Compound; Space group; System; Method; Remark; Result; measured
Mo2Fe; -; (001) film, about 13 Å thick ({110} on the underlying cubic axes), with W for the outermost Mo; optB86b-vdW; -; WF 5.40 eV; -
YB2; -; film, in (11-20) orientation,, about 12 Å thick, with Lu for the outermost Y; PBEsol; -; "mean nearest-neighbor separation 2.060 angstrom; out-of-plane distance between the outermost atoms 9.908 angstrom; substituent–host nearest-neighbor distance in the film 2.689 angstrom"; -
(100)-oriented Mg3NP surface; Pnma, #62; 8.9 Å film; LDA; -; IP 3.26 eV; -
rock-salt NaCl; Fm-3m; neutral Na vacancy, 54-atom cell; PBEsol; -; "total spin magnetic moment of the cell 0.906 μ_B; largest local spin magnetic moment μ_spin 0.065 μ_B"; -
SbGaSe2Te; C2/m, #12; 2D form, 2 layers; PBE+D3(BJ); -; IP 5.01 eV; -
(010)-oriented PdAuSn8 surface; C222, #21; 5.9 Å film; PBE; -; surface energy 0.25 J/m^2; -
WSSe; P-3m1, #164; 2D form, 3 layers; PBE; -; computed minimum direct energy gap 1.737 eV; WSSe (alloy, P63/mmc): optical gap = 1.77 eV (1 layer, micro-photoluminescence peak)
NiCr2O4; I41/amd, #141; Cu atom occupying a Ni lattice site (Cu_Ni), 1 in 4; PBEsol; -; substitution energy E_sub -0.23 eV; -
BiSb3Se3Te3; Cm; Br substituting for Se (next to 6 Sb), 1 in 9; HSEsol; doubtful; "total spin magnetic moment of the cell 0.499 μ_B; largest local spin magnetic moment μ_spin 0.044 μ_B"; -
rock-salt AgCl; Fm-3m, #225; I atom occupying a Cl lattice site (I_Cl), 1 in 16; PET-MAD-S 1.6+D3(BJ) (machine-learned potential); -; substitution energy E_sub 0.51 eV; -
HfZr4C2N3; Cm, #8; O atom occupying a C lattice site (O_C) (next to 2 Hf and 4 Zr), 1 in 6; PBE; -; "cell length a 10.85 angstrom; length of lattice vector b 3.275 angstrom; length of lattice vector c 8.020 angstrom; avg. dopant–NN distance (6 neighbors) 2.386 angstrom; lattice volume change on a per-atom basis -0.302 %"; -
Li4GeS4; Cmcm, #63; -; vdW-DF; -; atomic volume 20.1 A^3/atom; Li4GeS4 (Pnma): volume = 18.59 Å³/atom (diffraction)
TaNb3N4O4; P1; -; AM05; -; computed band gap 1.57 eV; -
SrSc2ZrO6; Pmc21, #26; neutral Sc interstitial (Sc_i), 40-atom cell, from the pure elements; PBE; doubtful: it includes the strain energy of another functional's geometry; defect formation energy 6.31 eV; -
TiSi2; -; film, in (001) orientation,, about 7 Å thick; PBEsol; -; WF 4.49 eV; -
Sc3AlN4; Pmmm, #47; neutral vacant Al site (Va_Al), under +0.75% of biaxial strain in the (100) plane ({110} on the underlying cubic axes), 32-atom cell; PBEsol; -; "average outward displacement of the defect's nearest neighbors 0.183 angstrom; maximum change in position of a host atom 0.258 angstrom"; -
CdZnF4; Cmmm; (010) surface, 14.0 Å film; PBEsol; -; surface energy 0.42 J/m^2; -
osbornite (TiN); -; neutral vacant Ti site (Va_Ti), 32-atom cell, N-rich; PET-MAD-S 1.6 (machine-learned potential); -; defect formation energy -0.72 eV; -
TiNbRu4Al2; R-3m, #166; Hf atom occupying a Nb lattice site (Hf_Nb), 1 in 4; r2SCAN; -; "cell length a 4.323 angstrom; length of lattice vector c 21.18 angstrom; avg. dopant–NN distance (8 neighbors) 2.682 angstrom; lattice volume change on a per-atom basis 0.500 %"; -
Si3H; -; 2D form; r2SCAN; -; electron affinity χ 3.62 eV; -
(010)-oriented arsenopyrite-type FeSbS surface; -; 5.8 Å film; PBEsol; doubtful; "mean nearest-neighbor separation 2.265 angstrom; extent of the slab's atomic coordinates along the surface normal 4.695 angstrom; smallest interatomic separation 2.121 angstrom"; -
In4AsN3; P-43m, #215; -; PBEsol; -; "ρ_calc 6.568 g/cm^3; mean nearest-neighbor separation 2.251 angstrom; cell length a 5.262 angstrom; average distance d_avg from N to the 4 nearest atoms 2.217 angstrom"; -
ZrGe2SiO8; Cmmm; (010) surface, 9.6 Å film; r2SCAN; -; IP 7.16 eV; -
(110)-oriented ScInN2 surface; P4/mmm, #123; 11.4 Å film; LDA; doubtful: it includes the strain energy of another functional's geometry; surface energy 1.21 J/m^2; -
V4ON3; Pm-3m; -; PBEsol+U; -; atomic volume 8.6 A^3/atom; -
In5As3Sb2; Cm, #8; -; PET-MAD-S 1.6 (machine-learned potential); -; bulk elastic modulus 50 GPa; -
(010)-oriented W2GeSi3 surface; Amm2, #38; 9.2 Å film; PW91; -; WF 4.49 eV; -
scotlandite (PbSO3); -; (010)-oriented surface, 5.4 Å film; HSE06@PBE; -; IP 6.93 eV; -
BiSbTe3; -; neutral vacant Sb site (Va_Sb) in a sheet, 20-atom cell, from the pure elements; PET-OMat-S+D3(BJ) (machine-learned potential); doubtful: the cell, or its vacuum, may be too small for this result; defect formation energy 1.59 eV; -
(001)-oriented Co3Ni2Si10 surface; C2/m, #12; 8.1 Å film; MACE-MPA-0 (machine-learned potential); -; surface energy 1.73 J/m^2; -
Bi4AsTe3SeBr; Cm; -; PBE+D3; doubtful: it includes the strain energy of another functional's geometry; energy relative to the composition-weighted average of Bi4AsTe4Br and Bi4AsSe4Br in their C2/m forms 4.569 meV per atom; -
Si2CGe; P3m1, #156; -; PBEsol; -; "cell length a 3.446 angstrom; length of lattice vector c 11.80 angstrom"; -